Computed values

PBEsol predicts that β-NaFeO2-type zinc germanium nitride ((001) biaxial strain, ε = +1.5%) has an energy relative to the unstrained cell of 5.433 meV/atom. PBEsol gives an atomically thin sheet of ordered Bi2Te0.5Se2.5 (remark: doubtful) an ionization potential of 5.90 eV. GW (G₀W₀@PBE) predicts that boron nitride (BN) (space group Fm-3m) has a calculated smallest direct gap of 6.823 eV. Experimentally, BN (hexagonal layered, P63/mmc) has a smallest direct gap of 6.36 eV (film, 300 K, photocurrent excitation spectroscopy). HSE06@PBE predicts that wurtzite Si0.5Ge0.5 (space group P63mc) has a calculated band gap of 0.96 eV. Measurements on Si0.5Ge0.5 (alloy, amorphous) find an optical gap of 1.43 eV (film, hydrogenated a-Si,Ge:H, about 50 at.% Ge, magnetron sputtered, Tauc plot). MACE-MPA-0 (machine-learned potential) predicts that magnesium molybdate (MgMoO4) (space group I41/amd) (remark: without LO-TO splitting) has a highest zone-center phonon frequency of 916 cm⁻¹. PBEsol gives BaZrO2Se (space group P4/mmm) (P = 10 GPa) a change in volume of -7.731 %. PBEsol gives ordered Zr0.75Ti0.25O2 (space group Pmm2) a volume of 10.8 Å³ per atom. MACE-MPA-0+D3(BJ) (machine-learned potential) gives W2S3Se (space group P-6m2) (P-6m2 order with 20% unlike pairs) a volume of 18.5 Å³ per atom.